formula, symmetry, theory, volume [Å³/atom], experiment
CuH, P63mc, HSE06, 8.1, volume = 8.36 Å³/atom (diffraction)
Li2TiGeO5, P4/nmm, revPBE+D3, 10.8, -